We ran r2SCAN on B27 TiSi and found that its volume is 14.7 Å³/atom.
When AlYO3 (P3m1, No. 156) is calculated with PBEsol, the volume is 11.8 Å³/atom. Measurements on AlYO3 (P63/mmc) find a volume of 12.34 Å³/atom (diffraction).
When TiV2NbO8 (Cmmm) is calculated with PBEsol, the volume is 10.4 Å³/atom.
When VWMo2S8 (P-6m2, No. 187) is calculated with PBE+D3(BJ), the volume is 17.1 Å³/atom.